First-principles data

| crystal | space group | functional | remark | magnetic moment [μ_B/atom] | observed |
|---|---|---|---|---|---|
| monoclinic Eu2O6S | C2/c | PBE0 | - | 1.3 | - |
| MnGeO3 | Pbca | r2SCAN+rVV10 | in its own antiferromagnetic order | 0.0 | - |
| ilmenite (TiFeO3) | - | DFT-PBE | - | 0.8 | - |
| cubic CeB6 | Pm-3m | RPBE | in its own antiferromagnetic order | 0.0 | - |
| orthorhombic CrOCl | Pmmn | PBE+U | - | 1.0 | - |
| Ir | - | BLYP | - | 0.0 | - |
| Heusler Rh2MnGe | Fm-3m | revPBE | in its own antiferromagnetic order | 0.0 | saturation moment per atom 1.16 μB (L2_1 Heusler) |
| monoclinic FePS3 | C2/m | r2SCANh | - | 0.8 | - |
| scacchite (MnCl2) | R-3m | vdW-DF2 | in its own antiferromagnetic order | 0.0 | - |
| half-Heusler MnPtSn | F-43m | DFT (LDA) | - | 1.1 | saturation moment per atom 1.17 μB (ground state) |
| columbite Nb2CoO6 | - | PBE+D3 | D3 may have made this false | 0.3 | - |
| Cu2MnAl Heusler alloy | Fm-3m | hybrid DFT (HSE06) | - | 1.0 | saturation moment per atom 0.9 μB |
| Cr2O3 | R-3c | MS2 | in its own antiferromagnetic order | 0.0 | - |
| Cr2CdS4 thiospinel | - | RPBE | - | 0.9 | net moment 0.857 μB/atom (at 2 K, by SQUID magnetometry, on a single crystal) |
| hexagonal CrH | P6_3/mmc | optB88-vdW | - | 0.0 | - |
| hexagonal V6BaO11 | P6_3/mmc | r2SCAN+rVV10 | - | 0.6 | - |